Crystal & Space group & System & Theory & Result & experimental value \\
\hline
Ta3W3Ti2 & Immm & at 16 GPa & r2SCAN & density of states within about 0.2 eV of the Fermi level 0.954 states/eV per atom & - \\
SnTa$_2$Te$_5$Se & Cm & - & OFR2 & density of states within about 0.2 eV of the Fermi level 0.403 states/eV per atom & - \\
B20-type MnGe & - & biaxially strained by +2% in the (111) plane & HSE06 & density of states within about 0.2 eV of the Fermi level 0.441 states/eV per atom; spin polarisation near the Fermi level -19.22 %; largest spin moment on one atom 3.281 μB & MnGe (P213): ordered moment = 1.81 μB (for Mn, in a model of a helix of constant moment, at 1.8 K, by neutron diffraction, on a powder) \\
In$_2$B$_2$PSb$_3$ & P$\bar{4}$m2 & - & N12 & density of states within about 0.2 eV of the Fermi level 0.087 states/eV per atom; shear modulus (Hill average) 34.46 GPa; Young's modulus (Hill average) 88.99 GPa; elastic constant C11 114.4 GPa; elastic constant C12 46.39 GPa; elastic constant C13 49.76 GPa & - \\
PtCu$_3$ intermetallic & P4/nmm & (001)-plane biaxial strain: +2.4%, cell clamped out of plane & TM & density of states within about 0.2 eV of the Fermi level 0.510 states/eV per atom & - \\
CuIn$_8$ intermetallic & I4/mmm & under 2 GPa & r2SCAN & density of states within about 0.2 eV of the Fermi level 0.387 states/eV per atom & - \\
LaAuCuGa$_2$ intermetallic & P4/nmm & biaxially strained by +1% in the (001) plane & LAK & density of states within about 0.2 eV of the Fermi level 0.517 states/eV per atom & - \\
CeInOSe$_2$ & P4/nmm & - & PBEsol & density of states within about 0.2 eV of the Fermi level 1.703 states/eV per atom; spin polarisation near the Fermi level 80.02 %; largest spin moment on one atom 0.474 μB & - \\